{"compound": "Zn2CdTe3", "space_group": "Cmc21", "method": "MACE-MPA-0 (machine-learned potential)", "G_VRH [GPa]": 17.84, "Hill-averaged Young's modulus [GPa]": 46.97, "ν (Hill average)": 0.316, "v_L (polycrystal) [km s⁻¹]": 3.502, "polycrystalline shear wave velocity [km s⁻¹]": 1.815, "θ_D from elastic constants [K]": 190.6}
{"compound": "ordered Hf0.8Ti0.2N", "space_group": "#139", "method": "PET-MAD-S 1.6 (machine-learned potential)", "G_VRH [GPa]": 131.5, "Hill-averaged Young's modulus [GPa]": 331.3, "C11 [GPa]": 402.3, "C12 [GPa]": 206.3, "C13 [GPa]": 96.52, "C33 [GPa]": 469.2}
{"compound": "PdCu2O4", "space_group": "I41/a", "method": "PET-MAD-S 1.6 (machine-learned potential)", "G_VRH [GPa]": 52.58, "Hill-averaged Young's modulus [GPa]": 140.2, "C11 [GPa]": 255.5, "C12 [GPa]": 102.9, "C13 [GPa]": 74.30, "C33 [GPa]": 251.9}
{"compound": "ordered AlP0.75As0.25", "space_group": "#38", "method": "PET-OMat-S (machine-learned potential)", "G_VRH [GPa]": 44.67, "Hill-averaged Young's modulus [GPa]": 112.7}
{"compound": "BaZnAsF", "space_group": "P4/nmm", "method": "PET-MAD-S 1.6+D3(BJ) (machine-learned potential)", "G_VRH [GPa]": 31.28, "Hill-averaged Young's modulus [GPa]": 78.52, "C11 [GPa]": 111.2, "C12 [GPa]": 21.21, "C13 [GPa]": 38.47, "C33 [GPa]": 67.94}
{"compound": "Mn3CuZn4", "space_group": "#229", "method": "SevenNet-0 (machine-learned potential)", "G_VRH [GPa]": 18.52, "Hill-averaged Young's modulus [GPa]": 51.29, "ν (Hill average)": 0.385}
{"compound": "ordered SnCd0.5Zn0.5O2", "space_group": "#123", "method": "SevenNet-l3i5 (machine-learned potential)", "G_VRH [GPa]": 28.93, "Hill-averaged Young's modulus [GPa]": 80.79, "C11 [GPa]": 170.8, "C12 [GPa]": 105.1, "C13 [GPa]": 105.8, "C33 [GPa]": 193.7}
{"compound": "CuAu-ordered In0.5Ga0.5Sb", "method": "r2SCAN", "G_VRH [GPa]": 26.87, "Hill-averaged Young's modulus [GPa]": 67.75, "C11 [GPa]": 86.90, "C12 [GPa]": 19.27, "C13 [GPa]": 34.64, "C33 [GPa]": 73.26}
{"compound": "ordered HgSe0.5Te0.5", "space_group": "#156", "system": "in the unit cell of Cd2SeTe", "method": "PBEsol", "remark": "doubtful", "G_VRH [GPa]": 11.90, "Hill-averaged Young's modulus [GPa]": 33.06, "C11 [GPa]": 65.85, "C12 [GPa]": 45.75, "C13 [GPa]": 36.10, "C33 [GPa]": 80.94}
{"compound": "Sn5Si", "space_group": "P-3m1", "method": "GFN1-xTB (tight binding)", "G_VRH [GPa]": 15.56, "Hill-averaged Young's modulus [GPa]": 42.86, "C11 [GPa]": 82.72, "C12 [GPa]": 56.80, "C13 [GPa]": 35.69, "C33 [GPa]": 100.4}
{"compound": "Cu2InGaO4", "space_group": "P-3m1", "system": "on the lattice of Cu2InAlO4", "method": "PBEsol", "G_VRH [GPa]": 44.01, "Hill-averaged Young's modulus [GPa]": 122.0, "C11 [GPa]": 223.8, "C12 [GPa]": 105.5, "C44 [GPa]": 18.13}
{"compound": "WMoSe6", "space_group": "P4/mmm", "method": "PET-OMAD-S (machine-learned potential)", "G_VRH [GPa]": 24.92, "Hill-averaged Young's modulus [GPa]": 67.76, "C11 [GPa]": 113.0, "C12 [GPa]": 94.61, "C13 [GPa]": 33.49, "C33 [GPa]": 174.8}
{"compound": "In5GaP5Sb", "space_group": "P3m1", "method": "r2SCAN", "G_VRH [GPa]": 30.94, "Hill-averaged Young's modulus [GPa]": 79.78, "C11 [GPa]": 105.9, "C12 [GPa]": 45.86, "C13 [GPa]": 33.27, "C33 [GPa]": 132.4}
{"compound": "face-centered cubic palladium", "method": "PET-OMat-S (machine-learned potential)", "G_VRH [GPa]": 36.21, "Hill-averaged Young's modulus [GPa]": 101.0, "C11 [GPa]": 178.4, "C12 [GPa]": 149.6, "C44 [GPa]": 65.80, "expt.": "shear modulus = 43 GPa (polycrystal), Young's modulus = 117 GPa (cold worked), C11 = 227 GPa (single crystal), C12 = 176 GPa (fcc, 298 K), C44 = 71.73 GPa (single crystal, 300 K)"}
{"compound": "Sc3Y2N5", "space_group": "I4/mmm", "method": "PET-MAD-S 1.6 (machine-learned potential)", "G_VRH [GPa]": 138.9, "Hill-averaged Young's modulus [GPa]": 324.8, "C11 [GPa]": 347.3, "C12 [GPa]": 73.24, "C13 [GPa]": 70.92, "C33 [GPa]": 348.3}
{"compound": "RuCoNiAl6", "space_group": "#156", "method": "MACE-MPA-0 (machine-learned potential)", "G_VRH [GPa]": 39.26, "Hill-averaged Young's modulus [GPa]": 105.2, "C11 [GPa]": 166.4, "C12 [GPa]": 83.30, "C13 [GPa]": 78.07, "C33 [GPa]": 170.7}
{"compound": "ScAlO3", "space_group": "Cm", "method": "SevenNet-l3i5 (machine-learned potential)", "G_VRH [GPa]": 65.67, "Hill-averaged Young's modulus [GPa]": 173.1, "ν (Hill average)": 0.318, "v_L (polycrystal) [km s⁻¹]": 8.258, "polycrystalline shear wave velocity [km s⁻¹]": 4.268, "θ_D from elastic constants [K]": 638.7, "expt.": "ScAlO3 (Pnma): longitudinal speed of sound = 9.25 km/s (polycrystal, bulk density 4.15 g/cm3); ScAlO3 (perovskite, Pnma): shear modulus = 140 GPa (isotropic aggregate), transverse speed of sound = 5.72 km/s (isotropic aggregate)"}
{"compound": "Fe3Ni5", "space_group": "Pmm2", "method": "MEAM (force field)", "G_VRH [GPa]": 73.27, "Hill-averaged Young's modulus [GPa]": 193.3}
{"compound": "Sr3PBi", "space_group": "#221", "method": "PBEsol", "G_VRH [GPa]": 23.16, "Hill-averaged Young's modulus [GPa]": 56.34, "C11 [GPa]": 87.52, "C12 [GPa]": 5.94, "C44 [GPa]": 15.55, "ν (Hill average)": 0.217}
{"compound": "Mg2Sn2GeO8", "space_group": "#12", "method": "MACE-MPA-0 (machine-learned potential)", "G_VRH [GPa]": 36.51, "Hill-averaged Young's modulus [GPa]": 96.88}
{"compound": "Hf2VN3", "space_group": "I4/mmm", "method": "MACE-MPA-0 (machine-learned potential)", "G_VRH [GPa]": 116.5, "Hill-averaged Young's modulus [GPa]": 304.7, "C11 [GPa]": 437.8, "C12 [GPa]": 181.8, "C13 [GPa]": 176.6, "C33 [GPa]": 428.7}
{"compound": "Li2MgPb", "space_group": "#194", "method": "PET-MAD-S 1.6 (machine-learned potential)", "G_VRH [GPa]": 20.90, "Hill-averaged Young's modulus [GPa]": 50.51, "C11 [GPa]": 78.46, "C12 [GPa]": 25.97, "C13 [GPa]": 2.57, "C33 [GPa]": 52.85}
{"compound": "ordered ZnSe0.5Te0.5", "space_group": "#156", "method": "Stillinger-Weber (force field)", "G_VRH [GPa]": 32.71, "Hill-averaged Young's modulus [GPa]": 86.12, "C11 [GPa]": 132.3, "C12 [GPa]": 63.26, "C13 [GPa]": 49.14, "C33 [GPa]": 118.7}
{"compound": "BaCaZr2O6", "space_group": "P4/mmm", "system": "on the lattice of BaSrZr2O6", "method": "PBEsol", "G_VRH [GPa]": 78.11, "Hill-averaged Young's modulus [GPa]": 200.7, "C11 [GPa]": 315.0, "C12 [GPa]": 79.59, "C13 [GPa]": 72.34}
{"compound": "indium monobromide (InBr)", "space_group": "#63", "method": "LDA", "G_VRH [GPa]": 11.19, "Hill-averaged Young's modulus [GPa]": 29.52}
{"compound": "CuAu-ordered Ga2SbAs", "space_group": "P-4m2", "method": "PBE", "G_VRH [GPa]": 32.60, "Hill-averaged Young's modulus [GPa]": 81.08, "C11 [GPa]": 100.6, "C12 [GPa]": 20.37, "C13 [GPa]": 36.96, "C33 [GPa]": 84.20}
{"compound": "Fe2Pt3Ni3", "space_group": "#115", "method": "PET-OMat-S (machine-learned potential)", "G_VRH [GPa]": 93.24, "Hill-averaged Young's modulus [GPa]": 220.2, "C11 [GPa]": 188.5, "C12 [GPa]": 80.95, "C13 [GPa]": 72.05, "C33 [GPa]": 206.8}
{"compound": "ordered PbS0.2Te0.8", "space_group": "#139", "method": "GFN1-xTB (tight binding)", "G_VRH [GPa]": 43.82, "Hill-averaged Young's modulus [GPa]": 113.6, "C11 [GPa]": 140.8, "C12 [GPa]": 119.0, "C13 [GPa]": 3.99, "C33 [GPa]": 304.5}
{"compound": "ordered Al0.25In0.75P", "space_group": "#215", "method": "PBEsol", "G_VRH [GPa]": 34.74, "Hill-averaged Young's modulus [GPa]": 89.68, "C11 [GPa]": 101.6, "C12 [GPa]": 56.27, "C44 [GPa]": 46.23}
{"compound": "wurtzite aluminium nitride", "method": "PBE", "G_VRH [GPa]": 121.4, "Hill-averaged Young's modulus [GPa]": 301.4, "C11 [GPa]": 375.2, "C12 [GPa]": 127.8, "C13 [GPa]": 97.55, "expt.": "shear modulus = 127 GPa (ceramic, hot pressed, 1% porosity), Young's modulus = 340 GPa, C11 = 410 GPa, C12 = 149 GPa (wurtzite, 298 K), C13 = 98.9 GPa (single crystal, 300 K)"}
{"compound": "TaMo2N3", "space_group": "#187", "method": "PET-OMat-S (machine-learned potential)", "G_VRH [GPa]": 163.4, "Hill-averaged Young's modulus [GPa]": 424.2, "C11 [GPa]": 577.9, "C12 [GPa]": 210.4, "C13 [GPa]": 234.7, "C33 [GPa]": 648.4}
{"compound": "LiCrSSe", "space_group": "#160", "method": "PET-OMat-S (machine-learned potential)", "G_VRH [GPa]": 31.73, "Hill-averaged Young's modulus [GPa]": 79.92, "C11 [GPa]": 127.8, "C12 [GPa]": 34.39, "C13 [GPa]": 25.37, "C33 [GPa]": 84.57}